Lu3Si5N9O [Pbcm] | GGA-PBEsol | volume 12 Å³ per atom
hexagonal close-packed Ar | r²SCAN+D3(BJ) (remark: doubtful: two programs disagree under rVV10) | volume 37 Å³ per atom
bct Sn [I4/mmm] | r²SCAN | volume 27 Å³ per atom [measured: volume 29.51 Å³/atom (diffraction)]
TiFe2Ga [P4/mmm] | rVV10 | volume 13 Å³ per atom [measured: TiFe2Ga (Fm-3m): volume 12.54 Å³/atom (diffraction)]
ordered Mg0.875Zn0.125 [P-6m2] | HSE | volume 22 Å³ per atom
CoSn4 [P4/nbm], under biaxial strain of -0.5% in the (001) plane | HSE | volume 22 Å³ per atom
PtBiSe [Pmn21] | PET-MAD-S 1.6 (machine-learned potential) | volume 24 Å³ per atom
HfTiZr4Si4 [P4/m], under biaxial strain of -2% in the (001) plane | HSE | volume 18 Å³ per atom
Sr4Pd8Bi3Sb [Fmm2], under biaxial strain of +1.5% in the (010) plane | HSE | volume 25 Å³ per atom
Pb3O4 [Pbam], +0.5% uniaxial strain along [100] | HSE | volume 18 Å³ per atom [measured: unstrained Pb3O4 (P42/mbc): volume 18.20 Å³/atom (293 K, diffraction)]
Sb3N5 [C2/c] | PET-MAD-S 1.6 (machine-learned potential) | volume 17 Å³ per atom
V3Co [Pm-3n], -1% uniaxial strain along [001] | MEAM (force field) | volume 13 Å³ per atom
Y3Sc2SiTe5 [C2/m], under biaxial strain of +0.8% in the (010) plane | GGA-PBEsol | volume 29 Å³ per atom
TiMoCo3Pt3 [P-4m2], under biaxial strain of -2.25% in the (001) plane | EAM (force field) | volume 14 Å³ per atom
BaSr2Ti3O9 [P-3m1], under biaxial strain of +1.6% in the (0001) plane | rigid-ion Morse (force field) | volume 13 Å³ per atom
W2Co3PtNi2 [Pmm2], ε_[001] = -1.5%, uniaxial | r²SCAN | volume 12 Å³ per atom
SrNiCu4 [P-6m2] | r²SCAN | volume 15 Å³ per atom
NbCr4Al3 [P4/mmm] | r²SCAN | volume 14 Å³ per atom
LaMnSbO6 [P312], +1% biaxial strain in the (0001) plane | GGA-PBEsol | volume 13 Å³ per atom
Pb7SSe4Te2 [R-3m] | GGA-PBEsol | volume 29 Å³ per atom
IrNiSi [P4/nmm] | r²SCAN | volume 12 Å³ per atom
C8H5ClN4 [P-1], under 3 GPa | r²SCAN+rVV10 | volume 9 Å³ per atom
C14H12O8S4 [P-1], under biaxial strain of -1% in the (001) plane | r²SCAN+D3(BJ) | volume 11 Å³ per atom [measured: unstrained C14H12O8S4 (P-1): volume 11.43 Å³/atom (100 K, diffraction)]
TiN2 [Pnnm] | r²SCAN | volume 10 Å³ per atom
TlInSn2Bi2 [Cm] | PET-OMAD-S (machine-learned potential) | volume 28 Å³ per atom
SnPt2S4Se2 [P3m1], +1.5% biaxial strain in the (0001) plane | r²SCAN+D3(BJ) | volume 21 Å³ per atom
NpIn3 [Pm-3m] | GGA-PBEsol | volume 24 Å³ per atom
Y5LiIn4 [P4/mmm], ε_[100] = +1.6%, uniaxial | r²SCAN | volume 26 Å³ per atom
Nb2WSi3C6 [P3m1], ε_[1-100] = -2%, uniaxial | GGA-PBEsol | volume 12 Å³ per atom
In2Te3 [Cmc21], +0.5% biaxial strain in the (001) plane | rev-vdW-DF2 | volume 34 Å³ per atom [measured: unstrained In2Te3 (F-43m): volume 35.18 Å³/atom (diffraction)]
Zn3SSe2 [P3m1] | PET-OMAD-S (machine-learned potential) | volume 21 Å³ per atom
ordered MgSb0.5P1.5 [Cmc21] | PBEsol+D3(BJ) | volume 24 Å³ per atom